Simulation summary

| crystal | symmetry | theory | C33 [GPa] | C44 [GPa] | C66 [GPa] | expt. |
|---|---|---|---|---|---|---|
| rock-salt RbCl | - | BLYP | 27.8 | 5.5 | 5.5 | C44 4.68 GPa |
| alpha-Zr | P63/mmc | vdW-DF3-opt2 | 170 | 22.5 | 39.7 | C33 164.8 GPa (single crystal, ultrasonic), C44 32 GPa (single crystal, ultrasonic), C66 35.3 GPa (α, single crystal, 298 K) |
| alpha-Ti | - | BEEF-vdW | 192 | 43.8 | 48.4 | C33 189.4 GPa (hcp, single crystal, 73 K), C44 46.7 GPa (hcp, single crystal, 298 K), C66 35.2 GPa (hexagonal, single crystal, 298 K) |
| 1T-VSe2 | P-3m1 | revPBE+D3 | 77.8 | 40.2 | 67.2 | - |
| Ti5Si3 | P63/mcm | AM05 | 289 | 101 | 91.5 | C33 268 GPa (hexagonal Ti5Si3, 298 K), C44 93 GPa (hexagonal Ti5Si3, 298 K), C66 89.3 GPa (single crystal, rectangular parallelepiped resonance) |